First-principles data

| Crystal | Symmetry | Case | experiment | Functional | Result |
|---|---|---|---|---|---|
| bromargyrite (silver bromide) | - | under 1 GPa pressure | AgBr (Fm-3m) at ambient pressure: density 6.47 g/cm³ (single crystal, 293 K); AgBr (rock salt, Fm-3m) at ambient pressure: a = 5.767 Å | DFT-r2SCAN | lattice constant a 5.743 Å; density 6.583 g/cm³; mean distance to the nearest neighbour 2.872 Å; shortest distance from Ag to its first shell of neighbours 2.872 Å; longest distance from Ag to its first shell of neighbours 2.872 Å; change in volume -2.059 % |
| O6 Sn5 Zn1 | Cm | - | - | PBE+D3(BJ) | calculated smallest direct gap 1.258 eV |
| B2 thallium chloride | - | - | volume 29.68 Å³/atom (diffraction) | MS2 | volume 27.4 Å³/atom |
| B1 Ga5 P6 | Cm | - | - | DFT-PBEsol | lowest optical phonon at the zone centre (negative if imaginary) 86.58 cm⁻¹; mean electronic relative permittivity 10.93 |
| Be3 Cd3 S5 Te1 | P3m1 | - | - | PET-OMat-S (machine-learned potential) | lowest optical phonon at the zone centre (negative if imaginary) 16.80 cm⁻¹ |
| Janus SnSSe | - | - | SnSSe (alloy, P-3m1): band gap 1.59 eV (nanostructure, diffuse reflectance) | HSE06@PBE | calculated band gap 1.43 eV |
| Br1 Ge2 P1 | - | two-dimensional (2D) nanosheet, under an in-plane biaxial strain of +1% | - | HSEsol | ionization potential 5.87 eV |
| In4S3Se3 | P2/m | -1.5% biaxial strain in the (001) plane | - | HSE06+D3(BJ)-ATM | calculated band gap 0.87 eV |
| AlSe (aluminum monoselenide) | - | two-dimensional (2D) nanosheet, -0.75% uniaxial strain along the shortest lattice vector | - | DFT-PBEsol | electron effective mass 0.34 m_e |
| Si1 Ta1 Zr1 | Pnma | - | - | MACE-MPA-0 (machine-learned potential) | shear modulus (Hill average) 99.06 GPa; Young's modulus (Hill average) 247.1 GPa; Poisson's ratio (Hill average) 0.247; longitudinal speed of sound in a polycrystal 5.632 km/s; transverse speed of sound in a polycrystal 3.263 km/s; elastic Debye temperature 412.4 K |
| Be1 Ca3 F8 | Cmmm | - | - | DFT-PBE | lowest optical phonon at the zone centre (negative if imaginary) -218.9 cm⁻¹ |
| KYSn2O6 | Fm-3m | - | - | SCAN | energy relative to the Amm2 structure 162.9 meV/atom |